Simulation summary

[DFT-PBEsol] PdPtW (space group Imm2, No. 44), -2.4% biaxial strain in the (001) plane: a = 2.690 angstrom, b-axis length = 3.827 angstrom, length of lattice vector c = 8.360 angstrom, density ρ = 18.73 g/cm^3, average nearest-neighbor distance = 2.690 angstrom, shortest W–neighbor distance in the first coordination shell = 2.690 angstrom
[DFT-PBE] rhombohedral BiFeO3 (space group R3c), +0.8% uniaxial strain along [0001] (remark: not the ground state): a = 5.561 angstrom, length of lattice vector c = 13.96 angstrom, density ρ = 8.337 g/cm^3, average nearest-neighbor distance = 2.057 angstrom, shortest O–neighbor distance in the first coordination shell = 1.983 angstrom, d_max from O to its first coordination shell = 2.062 angstrom; vs measured: unstrained BiFeO3 (rhombohedral R3c): density = 8.33 g/cm³ (powder, X-ray density, XRD Rietveld); unstrained BiFeO3 (rhombohedrally distorted perovskite, R3c): a = 3.965 Å (300 K)
[DFT-PBE] LiCuTi4S8 (space group F-43m), +2% uniaxial strain along [111]: a = 10.11 angstrom, density ρ = 3.338 g/cm^3, average nearest-neighbor distance = 2.343 angstrom, shortest Cu–neighbor distance in the first coordination shell = 2.277 angstrom, d_max from Cu to its first coordination shell = 2.287 angstrom, strain averaged over the two transverse directions = -0.605 %
[DFT-PBE] Al₂NP (space group R3m, No. 160), +0.75% biaxial strain in the (0001) plane: a = 3.509 angstrom, length of lattice vector c = 17.43 angstrom, density ρ = 2.652 g/cm^3, average nearest-neighbor distance = 2.046 angstrom, shortest N–neighbor distance in the first coordination shell = 1.913 angstrom, d_max from N to its first coordination shell = 2.092 angstrom
[DFT-PBEsol] AlGaInAs₃ (space group P3m1, No. 156): a = 4.096 angstrom, length of lattice vector c = 20.30 angstrom, density ρ = 4.912 g/cm^3, average nearest-neighbor distance = 2.497 angstrom
[DFT-PBE] PtVSi (space group F4̄3m, No. 216), at 16 GPa: a = 5.677 angstrom, density ρ = 9.952 g/cm^3, average nearest-neighbor distance = 2.458 angstrom, average distance from the V site to its 4 nearest neighbors = 2.458 angstrom
[DFT-PBE] ordered Sn₀.₄Si₀.₆C (space group P3m1, No. 156): a = 3.298 angstrom, length of lattice vector c = 13.59 angstrom, density ρ = 4.952 g/cm^3, average nearest-neighbor distance = 1.963 angstrom
[DFT-PBEsol] GaSc₅YN₇ (space group Cm, No. 8), +0.8% biaxial strain in the (001) plane: a = 10.63 angstrom, b-axis length = 3.204 angstrom, length of lattice vector c = 9.590 angstrom, density ρ = 4.928 g/cm^3, average nearest-neighbor distance = 2.195 angstrom, shortest Ga–neighbor distance in the first coordination shell = 2.091 angstrom
[DFT-r2SCAN] MoNbO₄ (space group C2/m, No. 12), -2.4% biaxial strain in the (010) plane: a = 9.097 angstrom, b-axis length = 4.018 angstrom, length of lattice vector c = 7.817 angstrom, density ρ = 6.407 g/cm^3, average nearest-neighbor distance = 1.954 angstrom, shortest Nb–neighbor distance in the first coordination shell = 1.902 angstrom
[DFT-PBEsol] Al₃GaIn₂P₆ (space group P4̄m2, No. 115), -1% biaxial strain in the (110) plane: a = 3.957 angstrom, length of lattice vector c = 16.64 angstrom, density ρ = 3.610 g/cm^3, average nearest-neighbor distance = 2.392 angstrom, shortest Ga–neighbor distance in the first coordination shell = 2.378 angstrom, d_max from Ga to its first coordination shell = 2.378 angstrom
[DFT-PBE] ZB InP: a = 5.959 angstrom, density ρ = 4.577 g/cm^3, average nearest-neighbor distance = 2.580 angstrom, shortest P–neighbor distance in the first coordination shell = 2.580 angstrom, d_max from P to its first coordination shell = 2.580 angstrom; vs measured: a = 5.87 Å (cubic, single crystal), density = 4810 kg/m³ (zincblende, 298 K)
[DFT-r2SCAN] ordered Mg₀.₅Zn₀.₅Sn₂O₅ (space group Amm2, No. 38): a = 10.26 angstrom, b-axis length = 3.944 angstrom, length of lattice vector c = 10.34 angstrom, density ρ = 5.752 g/cm^3, average nearest-neighbor distance = 2.012 angstrom
[DFT-PBE] TaTiGaO₆ (space group P4₂nm, No. 102), at 7.5 GPa: a = 4.619 angstrom, length of lattice vector c = 9.003 angstrom, density ρ = 6.821 g/cm^3, average nearest-neighbor distance = 1.964 angstrom, shortest Ta–neighbor distance in the first coordination shell = 1.983 angstrom, d_max from Ta to its first coordination shell = 1.989 angstrom
[DFT-PBE] orthorhombic NiGe (space group Pnma, No. 62): a = 5.401 angstrom, b-axis length = 3.479 angstrom, length of lattice vector c = 5.849 angstrom, density ρ = 7.938 g/cm^3, average nearest-neighbor distance = 2.355 angstrom, shortest Ni–neighbor distance in the first coordination shell = 2.355 angstrom; vs measured: a = 5.4, b = 3.45, c = 5.85 Å (powder, X-ray diffraction, on the paper's own axes)
[DFT-PBE] Pr3Fe6Ge2 (space group Im-3m): a = 9.110 angstrom
[rev-vdW-DF2] NiFeSSe (space group Pmm2, No. 25), +1% biaxial strain in the (001) plane: a = 3.711 angstrom, b-axis length = 3.725 angstrom, length of lattice vector c = 5.038 angstrom, density ρ = 5.378 g/cm^3, average nearest-neighbor distance = 2.245 angstrom, shortest Fe–neighbor distance in the first coordination shell = 2.210 angstrom
[DFT-PBEsol] ordered Hf₀.₅Zr₀.₂₅Ti₀.₂₅S₂ (space group Pmm2, No. 25), at 4.5 GPa: a = 4.152 angstrom, b-axis length = 8.684 angstrom, length of lattice vector c = 6.148 angstrom, density ρ = 5.637 g/cm^3, average nearest-neighbor distance = 2.463 angstrom
[DFT-PBEsol] MoTiN₂ (space group Pmm2, No. 25), -1% biaxial strain in the (100) plane: a = 2.762 angstrom, b-axis length = 2.817 angstrom, length of lattice vector c = 4.861 angstrom, density ρ = 7.546 g/cm^3, average nearest-neighbor distance = 2.121 angstrom, shortest N–neighbor distance in the first coordination shell = 2.120 angstrom
[r2SCAN+D3(BJ)] WHfS3Te (space group P3m1), at 0.5 GPa: a = 3.478 angstrom, length of lattice vector c = 12.32 angstrom, density ρ = 7.543 g/cm^3, average nearest-neighbor distance = 2.525 angstrom, shortest Te–neighbor distance in the first coordination shell = 2.856 angstrom, d_max from Te to its first coordination shell = 2.856 angstrom
[DFT-PBEsol] Y₂GeO₅ (space group C2/c, No. 15), +2.4% biaxial strain in the (100) plane: a = 14.63 angstrom, b-axis length = 6.963 angstrom, length of lattice vector c = 10.64 angstrom, density ρ = 4.774 g/cm^3, average nearest-neighbor distance = 1.924 angstrom, shortest Y–neighbor distance in the first coordination shell = 2.199 angstrom; vs measured: Y2GeO5 (C2/c): b = 6.829 Å (300 K, powder XRD, on the paper's own axes); unstrained Y2GeO5 (phase not stated): density = 4.83 g/cm³
[DFT-PBEsol] Cd4SSeTe2 (space group P3m1): a = 4.404 angstrom, length of lattice vector c = 14.39 angstrom, density ρ = 5.605 g/cm^3, average nearest-neighbor distance = 2.660 angstrom, shortest Cd–neighbor distance in the first coordination shell = 2.525 angstrom, d_max from Cd to its first coordination shell = 2.814 angstrom
[DFT-PBE] ordered Mg₀.₇₅Cd₀.₁₂₅Zn₀.₁₂₅O (space group P4/mmm, No. 123), +1.5% biaxial strain in the (001) plane: a = 4.429 angstrom, length of lattice vector c = 8.578 angstrom, density ρ = 4.457 g/cm^3, average nearest-neighbor distance = 2.109 angstrom, shortest O–neighbor distance in the first coordination shell = 2.002 angstrom, d_max from O to its first coordination shell = 2.287 angstrom
[DFT-PBEsol] beta-MnO₂: a = 4.389 angstrom, length of lattice vector c = 2.846 angstrom, density ρ = 5.267 g/cm^3, average nearest-neighbor distance = 1.874 angstrom; vs measured: a = 4.4, c = 2.874 Å (pyrolusite), density = 5 g/cm³ (pyrolusite (beta, rutile type), approximate value)
[DFT-PBEsol] AlAgTe₂ (space group P3m1, No. 156): a = 4.406 angstrom, length of lattice vector c = 7.249 angstrom, density ρ = 5.315 g/cm^3, average nearest-neighbor distance = 2.628 angstrom
[DFT-PBE] InScO₃ (space group R3c, No. 161): a = 5.458 angstrom, length of lattice vector c = 14.61 angstrom, density ρ = 5.490 g/cm^3, average nearest-neighbor distance = 2.090 angstrom
[DFT-PBEsol] HfTiNbN3 (space group Imm2): a = 3.086 angstrom, b-axis length = 4.358 angstrom, length of lattice vector c = 9.320 angstrom, density ρ = 9.574 g/cm^3, average nearest-neighbor distance = 2.156 angstrom, shortest Hf–neighbor distance in the first coordination shell = 2.168 angstrom
[DFT-PBEsol] Ti₆ZrN₇ (space group C2/m, No. 12), +0.75% biaxial strain in the (001) plane: a = 10.06 angstrom, b-axis length = 3.039 angstrom, length of lattice vector c = 9.017 angstrom, density ρ = 5.769 g/cm^3, average nearest-neighbor distance = 2.090 angstrom, shortest Zr–neighbor distance in the first coordination shell = 2.202 angstrom
[DFT-PBE] ordered Zr₀.₂₅Ti₀.₇₅O₂ (space group C222, No. 21), -1.5% biaxial strain in the (010) plane: a = 5.362 angstrom, b-axis length = 10.25 angstrom, length of lattice vector c = 5.370 angstrom, density ρ = 4.082 g/cm^3, average nearest-neighbor distance = 1.934 angstrom, shortest Zr–neighbor distance in the first coordination shell = 2.044 angstrom
[DFT-PBEsol] ordered Cd₀.₅Zn₀.₅Se₀.₅Te₀.₅ (space group P3m1, No. 156), -1% biaxial strain in the (0001) plane: a = 4.221 angstrom, length of lattice vector c = 7.182 angstrom, density ρ = 5.759 g/cm^3, average nearest-neighbor distance = 2.577 angstrom, shortest Te–neighbor distance in the first coordination shell = 2.624 angstrom, d_max from Te to its first coordination shell = 2.739 angstrom
[DFT-PBEsol] PdBi (space group P6₃/mmc, No. 194), +2.4% uniaxial strain along [1-100]: a = 4.324 angstrom, length of lattice vector c = 5.590 angstrom, density ρ = 11.80 g/cm^3, average nearest-neighbor distance = 2.815 angstrom, shortest Pd–neighbor distance in the first coordination shell = 2.795 angstrom, d_max from Pd to its first coordination shell = 2.851 angstrom; vs measured: unstrained PdBi (sobolevskite, P63/mmc): a = 4.23, c = 5.69 Å, density = 11.88 g/cm³ (X-ray density)
[DFT-r2SCAN] TaW6 (space group C2/m), -3.6% biaxial strain in the (001) plane: a = 9.716 angstrom, b-axis length = 3.068 angstrom, length of lattice vector c = 7.343 angstrom, density ρ = 19.66 g/cm^3, average nearest-neighbor distance = 2.677 angstrom, shortest W–neighbor distance in the first coordination shell = 2.667 angstrom
[DFT-PBEsol] Ag₇LiO₄ (space group C2/m, No. 12), +1.5% biaxial strain in the (100) plane: a = 6.210 angstrom, b-axis length = 6.897 angstrom, length of lattice vector c = 9.271 angstrom, density ρ = 6.909 g/cm^3, average nearest-neighbor distance = 1.977 angstrom, shortest Ag–neighbor distance in the first coordination shell = 2.034 angstrom